Computed values

compound & space group & system & functional & remark & result & lab value \\
\hline
GeSnSe4 & - & sheet & r²SCAN & doubtful: it includes the strain energy of another functional's geometry & formation energy -0.26 eV/atom & - \\
ordered GaP0.6As0.4 & R3m, rhombohedral & -4.5% uniaxial strain along [1-100] & GGA-PBE & - & hole mass (harmonic mean over directions) 0.149 m_e; energy relative to the unstrained cell 17.51 meV/atom; uniaxial stress, positive in tension -5.521 GPa & - \\
Cr1 P1 Ta1 & Pnma, orthorhombic & - & GGA-PBE & - & lattice constant a 6.246 Å; lattice constant b 3.533 Å; lattice constant c 7.357 Å & a = 6.239, b = 3.491, c = 7.368 Å (295 K, X-ray diffraction, on the paper's own axes) \\
rhombohedral BaTiO3 & R3m, rhombohedral & -1.2% biaxial strain in the (0001) plane & vdW-DF-cx & - & hole mass (harmonic mean over directions) 1.124 m_e; energy relative to the unstrained cell 4.063 meV/atom; mean in-plane stress, positive in tension -4.475 GPa & - \\